Y4Fe4B3C (space group I4mm) by DFT (r2SCAN) => magnetic moment 0.51 Bohr magnetons per atom
anti-ThCr2Si2-type BiGd₂O₂, biaxially strained by -2% in the (001) plane by DFT-PBEsol => magnetic moment 2.79 Bohr magnetons per atom
L12 FeNi₃ by AM05+SOC => magnetic moment 1.18 Bohr magnetons per atom [expt.: saturation moment per atom 1.2 μB (Cu3Au type, 0 K, ordered state)]
CuNi (space group Pmma), using the PtCu cell parameters by AM05 => magnetic moment 0.18 Bohr magnetons per atom
Ga₂CrS₄ (space group P3̄m1), biaxially strained by +0.75% in the (0001) plane by DFT (r2SCAN) => magnetic moment 0.55 Bohr magnetons per atom
cubic perovskite FeBaO₃, +2.4% (111) biaxial strain, out-of-plane dimension fixed by HISS => magnetic moment 0.80 Bohr magnetons per atom [expt.: unstrained FeBaO3 (cubic perovskite, Pm-3m): saturation moment per atom 0.7 μB (powder, in a saturating field, magnetisation)]
Sr2FeO2F2 (space group I4/mmm) by BLYP+SOC => magnetic moment 0.46 Bohr magnetons per atom
GaPtFeMn (space group F4̄3m) by DFT-PBEsol => magnetic moment 1.03 Bohr magnetons per atom
GaMnGe (space group P4/nmm), [110], [001] shear strain component = +2.25% by DFT (r2SCAN) => magnetic moment 1.03 Bohr magnetons per atom [expt.: unstrained GaMnGe (Cu2Sb type, P4/nmm): saturation moment per atom 0.553 μB]
PtCuF₆ (space group R3̄), -1% [0001] uniaxial strain by MS1 => magnetic moment 0.12 Bohr magnetons per atom
ZnFe₆Si (space group P4/mmm) by SOGGA11 => magnetic moment 1.48 Bohr magnetons per atom
NiScF₆ (space group R3̄) by hybrid DFT (HSE06) => magnetic moment 0.38 Bohr magnetons per atom
ordered Co₂Ge₀.₅Si₀.₅ (space group P4/mmm) by hybrid DFT (HSE06) => magnetic moment 0.88 Bohr magnetons per atom
Mn2SnS4 (space group Cmmm), +1.5% shear strain between [010] and [100] by hybrid DFT (HSE06) => magnetic moment 0.00 Bohr magnetons per atom
CoFe₄Zr (space group R3m) by DFT (r2SCAN) => magnetic moment 1.90 Bohr magnetons per atom
Fe₄VMg (space group F4̄3m) by SCAN (remark: doubtful) => magnetic moment 1.17 Bohr magnetons per atom
Al₂MnTe₄ (space group I4̄2m), [001], [110] shear strain component = +2.25% by DFT-PBEsol => magnetic moment 0.00 Bohr magnetons per atom
1T-VSe₂, +2% [0001] uniaxial strain by rVV10 => magnetic moment 0.25 Bohr magnetons per atom
CdI2-type VI2 (space group P-3m1), +3% uniaxial strain along [1-100] by GAM => magnetic moment 1.00 Bohr magnetons per atom
CrKO₂ (space group Cmcm) by DD-r2SCANH => magnetic moment 0.00 Bohr magnetons per atom
MnTaRb₂F₆ (space group Fm3̄m) by PBEsol+U (remark: doubtful: a reported test of magnetic order or of stability may not show what is said of it) => magnetic moment 0.21 Bohr magnetons per atom
AgNi₅ (space group P4/mmm) by rVV10+SOC => magnetic moment 0.46 Bohr magnetons per atom
FeIr3 (space group P4/mmm) by LDA+SOC => magnetic moment 0.00 Bohr magnetons per atom
Ni₂In₂Te (space group P6̄m2) by hybrid DFT (HSE06) => magnetic moment 0.18 Bohr magnetons per atom
PdFe₄Zr (space group F4̄3m) by OFR2 => magnetic moment 1.41 Bohr magnetons per atom
antiperovskite HgMn₃N by DFT-PBEsol (remark: not the ground state) => magnetic moment 1.42 Bohr magnetons per atom
VFeAg₂S₄ (space group Amm2), using the Ag₂FeSnS₄ cell parameters by rev-vdW-DF2 => magnetic moment 0.13 Bohr magnetons per atom
SrVF6 (space group R-3m) by DFT (r2SCAN) => magnetic moment 0.12 Bohr magnetons per atom
InCr₂Sc₆S₃ (space group C2/m) by r2SCAN+SOC (remark: not the ground state) => magnetic moment 0.67 Bohr magnetons per atom
Al₃Co₄Ti (space group I4/mmm) by SOGGA => magnetic moment 0.11 Bohr magnetons per atom
NiVBaP₂ (space group I4̄m2), biaxially strained by +1.6% in the (110) plane by vdW-DF-cx => magnetic moment 0.18 Bohr magnetons per atom
TiAu2Cu (space group P4/mmm) by DFT-PBEsol => magnetic moment 0.15 Bohr magnetons per atom